formula  symmetry  case  functional  remark  result  lab value
SnO  Pmn21  -  r2SCAN+rVV10  -  lattice parameter along the a axis 3.303 Å; unit cell dimension b 5.757 Å; density ρ 5.884 g cm⁻³; mean distance to the closest neighbouring atom 2.117 Å; mean layer spacing 5.758 Å  SnO (tP4, P4/nmm): density = 6.45 g/cm³
Hf3ZrSe4Te4  Cm  -  MACE-MPA-0 (machine-learned potential)  doubtful: it includes the strain energy of another functional's geometry  heat of formation -1.08 eV atom⁻¹  -
ZrN  P63/mmc, no. 194  (10-10)-oriented surface, 5.5 Å thick  GGA-PBE  doubtful: it includes the strain energy of another functional's geometry  γ_surf 1.43 J/m²  -
BaSr2MgGe2O8  P-3m1  P substituting for O (2-fold site), 1 in 16  GGA-PBEsol  -  net μ_spin per cell 1 μB; largest local spin magnetic moment μ_spin 0.302 μB  -
C40 VSi2  P6422, no. 181  -  GGA-PBEsol  -  near-Fermi-level density of states (DOS, window half-width ≈ 0.2 eV) 0.587 states/eV per atom  -
AlInPAs  I212121, no. 24  -  AM05  doubtful: it includes the strain energy of another functional's geometry  heat of formation -0.33 eV atom⁻¹  -
KLiTe  P4/nmm, no. 129  arsenic dopant on a tellurium site, -1% biaxial strain in the (001) plane, 1/8 doping  r²SCAN  -  net μ_spin per cell 1 μB; largest local spin magnetic moment μ_spin 0.296 μB  -
MoTaTe4  P-6m2, no. 187  neutral tellurium vacancy (next to 3 Mo), simulation box of 24 atoms  rev-vdW-DF2  doubtful: the cells may differ in a second way, such as a distortion that only some of them made, so their differences needn't come from the stated change  greatest distance moved by any host atom 0.126 Å  -
Mo6C5  C2/m, no. 12  (1 1 0)-oriented surface, 4.4 Å thick  GGA-PBE  -  γ_surf 2.17 J/m²  -
Ga3As2Sb  I-4m2, no. 119  (1 0 0)-oriented surface, 6.2 Å thick  GGA-PBE  doubtful: it includes the strain energy of another functional's geometry  γ_surf 0.51 J/m²  -
Zr3Cu4Si2  P-62m, no. 189  -  GGA-PBEsol  -  near-Fermi-level density of states (DOS, window half-width ≈ 0.4 eV) 0.398 states/eV per atom  -
InAl2P2As  P3m1, no. 156  (11-20)-oriented surface, 8.0 Å thick  GGA-PBE  -  calculated electronic band gap 1.23 eV  -
trirutile Ta2VO6  -  -  GGA-PBEsol  not the ground state  lattice parameter along the a axis 4.763 Å; cell parameter along the c axis 8.992 Å  a = 4.758, c = 9.159 Å (trirutile)
rock-salt GaAs  Fm-3m, no. 225  -  GGA-PBE  -  bulk modulus 74 GPa  GaAs (F-43m): bulk modulus = 75.5 GPa (300 K, adiabatic)
Ti2CSi  Pmm2, no. 25  neutral titanium vacancy (12-fold site), biaxial ε∥ = +0.8%, (001) plane in the ordered lattice's basis, cell size 32 atoms  LDA  -  near-Fermi-level density of states (DOS, window half-width ≈ 0.4 eV) 0.660 states/eV per atom  -
Zr2SSe2Te  Pm, no. 6  -  PBE+D3(BJ)  -  heat of formation -1.31 eV atom⁻¹  -
BiSbSeTe2  P21/m, no. 11  2D slab, number of layers: 1  PBE+D3(BJ)  -  IP 5.11 eV  -
Si5C3Sn2  Imm2, no. 44  -  r²SCAN  doubtful: it includes the strain energy of another functional's geometry  heat of formation 0.77 eV atom⁻¹  -
zinc-blende GaP  F-43m, no. 216  -  CHGNet 0.3.0 (machine-learned potential)  -  mean atomic volume 20.8 Å^3/atom  volume = 20.24 Å³/atom (diffraction)
MnP-type WP  Pnma, no. 62  (1 0 0)-oriented surface, 11.4 Å thick  LDA  -  γ_surf 2.65 J/m²  -
ordered Hf0.25Zr0.75O2  Amm2, no. 38  neutral oxygen vacancy (site 3 of 6), simulation box of 24 atoms  GGA-PBE  -  calculated largest energy gap near the Fermi level 2.748 eV; calculated ε(lowest unoccupied) − ε(highest occupied) 1.097 eV  -
ε-Ti2N  -  -  GGA-PBE  -  near-Fermi-level density of states (DOS, window half-width ≈ 0.4 eV) 0.524 states/eV per atom  -
TiSnS3Se  P3m1  neutral S vacancy (site 2 of 3), 24-atom cell  PBE+D3(BJ)  -  mean radial displacement of the defect's first coordination shell (positive outward) -0.028 Å; greatest distance moved by any host atom 0.690 Å  -
Ru2CoPtAl4  P4/mmm, no. 123  (1 1 0)-oriented surface, 10.5 Å thick  r²SCAN  doubtful: it includes the strain energy of another functional's geometry  γ_surf 2.12 J/m²  -
Bi2Sb4Te6Se3  -  2D slab  GGA-PBEsol  -  mixing energy relative to isostructural Bi2Sb4Te9 and Bi2Sb4Se9 sheets 9.717 meV atom⁻¹  -
MnB2  P6/mmm, no. 191  -  GGA-PBEsol  -  lattice parameter along the a axis 2.987 Å; cell parameter along the c axis 2.884 Å  a = 3.006, c = 3.038 Å (powder, 300 K, X-ray diffraction)
Au3Bi  Pmmn, no. 59  (1 0 0)-oriented surface, 9.3 Å thick  PBE+D4  -  near-Fermi-level density of states (DOS, window half-width ≈ 0.2 eV) 0.377 states/eV per atom  -
In5AlAs6  Pmm2  -  PET-OMat-S (machine-learned potential)  -  bulk modulus 51 GPa  -
B2 TiZn  Pm-3m, no. 221  -  GGA-PBEsol  -  calculated ε(lowest unoccupied) − ε(highest occupied) 0.000 eV  -
K2NaAlF6  Fm-3m  neutral K vacancy, 40-atom cell  r²SCAN  -  mean radial displacement of the defect's first coordination shell (positive outward) 0.092 Å; greatest distance moved by any host atom 0.109 Å  -
Co2NiSi6  P-3m1, no. 164  (11-20)-oriented surface, 5.6 Å thick  GGA-PBEsol  -  γ_surf 1.90 J/m²  -
PtPBr  P3m1, no. 156  -  PBE+D3(BJ)  -  lattice parameter along the a axis 3.504 Å; cell parameter along the c axis 5.927 Å; density ρ 8.062 g cm⁻³; mean distance to the closest neighbouring atom 2.480 Å; mean layer spacing 5.927 Å  -